DFT results

At the r2SCAN level, a niobium dopant on a lead site (NbPb) in alpha-PbO2 (25% Nb-doped) shows a calculated largest Eg near the Fermi energy of 0.570 eV and a calculated energy gap between occupied and unoccupied states of 0.000 eV. Experimentally, undoped PbO2 (β, P42/mnm) has an optical gap of 1.7 eV.
At the HSE06 level, Si substituting for P (site 1 of 8) in Ga5Al3P8 [Pm] (1 in 16) (remark: doubtful: a missing or small moment may come from starting with too little spin, or none) shows a calculated largest Eg near the Fermi energy of 1.622 eV, a total magnetization of the cell of 0.000 Bohr magnetons and a largest single-site spin moment (m_max) of 0.000 Bohr magnetons.
According to HISS, a bromine dopant on an oxygen site (BrO) (site 3 of 3) in thortveitite-type Sc2Si2O7 (1 out of 21) has a calculated largest Eg near the Fermi energy of 5.226 eV, a calculated energy gap between occupied and unoccupied states of 1.732 eV, a total magnetization of the cell of 1 Bohr magnetons and a largest single-site spin moment (m_max) of 0.368 Bohr magnetons.
At the HSE06 level, a mercury dopant on a zinc site (HgZn) in Zn2PN3 [Cmc21] (25% Hg-doped) shows a calculated largest Eg near the Fermi energy of 2.687 eV and a calculated energy gap between occupied and unoccupied states of 2.687 eV. Measurements on undoped Zn2PN3 (Cmc21) find a band gap of 4.2 eV (powder, N K-edge X-ray emission and absorption spectroscopy).
At the EV93 level, CdCsBr3 [P63/mmc] shows a calculated largest Eg near the Fermi energy of 3.609 eV and a calculated energy gap between occupied and unoccupied states of 3.609 eV. Experiment gives it an optical gap of 4.1 eV (experimental value quoted from earlier work).
At the HSE06 level, an indium dopant on a strontium site (InSr) (9-fold site) in Sr2BN2F [Pnma] (1 out of 16) shows a calculated largest Eg near the Fermi energy of 1.576 eV, a calculated energy gap between occupied and unoccupied states of 1.470 eV, a total magnetization of the cell of 1 Bohr magnetons and a largest single-site spin moment (m_max) of 0.160 Bohr magnetons.
At the HSE06 level, Sc substituting for Zn in ZnWO4 [P2/c] (25% Sc) shows a calculated largest Eg near the Fermi energy of 3.870 eV, a calculated energy gap between occupied and unoccupied states of 0.464 eV, a total magnetization of the cell of 1 Bohr magnetons and a largest single-site spin moment (m_max) of 0.281 Bohr magnetons.
According to PBEsol, a tungsten dopant on a niobium site (WNb) in GaNbF6 [P312] (1 out of 6) has a calculated largest Eg near the Fermi energy of 2.783 eV and a calculated energy gap between occupied and unoccupied states of 0.000 eV.
According to HSE06, a lead dopant on an aluminum site (PbAl) in AlAg2KF6 [R-3] (1 out of 4) has a calculated largest Eg near the Fermi energy of 2.012 eV, a calculated energy gap between occupied and unoccupied states of 1.226 eV, a total magnetization of the cell of 1 Bohr magnetons and a largest single-site spin moment (m_max) of 0.239 Bohr magnetons.
At the r2SCAN level, Bi substituting for S in chalcopyrite CuGaS2 [I-42d] (1 in 16) shows a calculated largest Eg near the Fermi energy of 0.320 eV and a calculated energy gap between occupied and unoccupied states of 0.192 eV. In experiments on undoped CuGaS2 (I-42d), the band gap is 2.4 eV.
According to DD-r2SCANH, Ba4SeTe3 [Cmmm] has a calculated largest Eg near the Fermi energy of 2.965 eV and a calculated energy gap between occupied and unoccupied states of 2.965 eV.
At the DD-r2SCANH level, Mg2SiO4 [Cmc21] shows a calculated largest Eg near the Fermi energy of 8.776 eV and a calculated energy gap between occupied and unoccupied states of 8.776 eV. Experiment gives Mg2SiO4 (forsterite, Pnma) a band gap of 8.8 eV.
At the TPSSh level, Se substituting for I in Rb2N3I [P4/mbm] (1 in 8) shows a calculated largest Eg near the Fermi energy of 3.061 eV, a calculated energy gap between occupied and unoccupied states of 1.291 eV and a total magnetization of the cell of 1 Bohr magnetons.
At the r2SCAN level, a neutral O vacancy (1-fold site) in RbNbAsO5Cl [P4/nmm] (36-atom cell) shows a calculated largest Eg near the Fermi energy of 3.027 eV and a calculated energy gap between occupied and unoccupied states of 0.647 eV.
According to HSE06, a beryllium dopant on an aluminum site (BeAl) (next to 1 N) in Al6C3N2 [R-3m] (1 out of 24) has a calculated largest Eg near the Fermi energy of 1.435 eV and a calculated energy gap between occupied and unoccupied states of 0.000 eV.
According to r2SCAN+D3(BJ)-ATM, the neutral hydrogen interstitial (H(i)) in Al2Ga3InN6 [C222] (24-atom host supercell) has a calculated largest Eg near the Fermi energy of 2.147 eV and a calculated energy gap between occupied and unoccupied states of 0.000 eV.
According to DD-RSH-CAM, a manganese dopant on a lithium site (MnLi) in Li2O [Fm-3m] (1 out of 32) has a calculated largest Eg near the Fermi energy of 6.442 eV, a calculated energy gap between occupied and unoccupied states of 1.826 eV and a largest single-site spin moment (m_max) of 4.436 Bohr magnetons. Measurements on undoped Li2O (Fm-3m) find a band gap of 8.0 eV.
At the HSE06 level, a gallium dopant on an indium site (GaIn) in 3R-InAgO2 (1 out of 7) shows a calculated largest Eg near the Fermi energy of 1.661 eV and a calculated energy gap between occupied and unoccupied states of 1.661 eV. In the lab, undoped InAgO2 (3-layer polytype, R-3m) shows a band gap of 2.05 eV (powder, diffuse reflectance).
At the HSE06 level, an indium dopant on a hafnium site (InHf) in Hf2CaSrO6 [Imm2] (1 out of 6) shows a calculated largest Eg near the Fermi energy of 5.364 eV, a calculated energy gap between occupied and unoccupied states of 0.000 eV, a total magnetization of the cell of 1 Bohr magnetons and a largest single-site spin moment (m_max) of 0.222 Bohr magnetons.
At the DD-RSH-CAM level, Ga2Na2SSe3 [C2] shows a calculated largest Eg near the Fermi energy of 3.763 eV and a calculated energy gap between occupied and unoccupied states of 3.763 eV.
According to r2SCAN+rVV10, In substituting for Bi (7-fold site) in BiNbO4 [P-1] (1 in 4) has a calculated largest Eg near the Fermi energy of 2.966 eV and a calculated energy gap between occupied and unoccupied states of 2.966 eV. In the lab, undoped BiNbO4 (P-1) shows a band gap of 3.36 eV (powder, diffuse reflectance).
According to HSE06, a neutral antimony monovacancy (VSb) in LiK2Sb [Cmcm] (32-atom host supercell) (remark: doubtful: the moment doesn't fit the electron count, so bands are partly filled on this k-mesh) has a calculated largest Eg near the Fermi energy of 0.484 eV, a calculated energy gap between occupied and unoccupied states of 0.000 eV, a total magnetization of the cell of 0.753 Bohr magnetons and a largest single-site spin moment (m_max) of 0.026 Bohr magnetons.
At the DD-r2SCANH level, a neutral selenium monovacancy (VSe) (next to 2 Cd and 2 Zn) in ZnCd3Se2Te2 [Amm2] (32-atom host supercell) shows a calculated largest Eg near the Fermi energy of 1.977 eV and a calculated energy gap between occupied and unoccupied states of 1.977 eV.
At the HSE06 level, a molybdenum dopant on a tellurium site (MoTe) in α-TeO2 [P41212] (12.5% Mo-doped) shows a calculated largest Eg near the Fermi energy of 1.641 eV, a calculated energy gap between occupied and unoccupied states of 1.641 eV and a total magnetization of the cell of 2 Bohr magnetons. As measured, undoped TeO2 (α, P41212) has an optical gap of 3.75 eV.
At the HSE03 level, a neutral magnesium-on-tin antisite defect (MgSn) (site 3 of 4) in a sheet of ZnSn4MgO6 (36-atom host supercell) shows a calculated largest Eg near the Fermi energy of 3.038 eV and a calculated energy gap between occupied and unoccupied states of 3.038 eV.
At the PBE0 level, a neutral O vacancy in CaGd2O4 [Fd-3m] (28-atom cell) shows a calculated largest Eg near the Fermi energy of 3.271 eV, a calculated energy gap between occupied and unoccupied states of 1.980 eV, a total magnetization of the cell of 56 Bohr magnetons and a largest single-site spin moment (m_max) of 6.930 Bohr magnetons.
At the r2SCAN+rVV10 level, a neutral lanthanum monovacancy (VLa) in FeLa2BaS5 [I4/mcm] (36-atom host supercell) shows a calculated largest Eg near the Fermi energy of 0.275 eV and a calculated energy gap between occupied and unoccupied states of 0.000 eV.
According to r2SCAN0, a gallium dopant on a zinc site (GaZn) in Zn2RbBO3Br2 [R32] (1 out of 8) has a calculated largest Eg near the Fermi energy of 2.906 eV, a calculated energy gap between occupied and unoccupied states of 2.504 eV and a total magnetization of the cell of 1 Bohr magnetons. In experiments on undoped Zn2RbBO3Br2 (R32), the optical gap is 5.79 eV (UV absorption edge).
According to TM, a titanium dopant on a vanadium site (Ti(V)) (5-fold site) in V2Ba2O7 [P-1] (1 out of 8) (remark: doubtful) has a calculated largest Eg near the Fermi energy of 2.256 eV.
According to DD-r2SCANH, a neutral oxygen monovacancy (VO) (next to 1 Nb and 1 Ta) in NbTa3K4O12 [Im-3m] (40-atom host supercell) has a calculated largest Eg near the Fermi energy of 1.978 eV, a calculated energy gap between occupied and unoccupied states of 0.000 eV, a total magnetization of the cell of 2 Bohr magnetons and a largest single-site spin moment (m_max) of 0.276 Bohr magnetons.
At the rVV10 level, a sulfur dopant on an iodine site (S(I)) (next to 3 Mg) in VMg2I6 [P-1] (1 out of 24) shows a calculated largest Eg near the Fermi energy of 1.262 eV and a calculated energy gap between occupied and unoccupied states of 0.000 eV.
At the HSE06 level, a neutral aluminum monovacancy (VAl) (next to 1 N) in Al3NP2 [P63mc] (48-atom host supercell) shows a calculated largest Eg near the Fermi energy of 0.378 eV and a calculated energy gap between occupied and unoccupied states of 0.000 eV.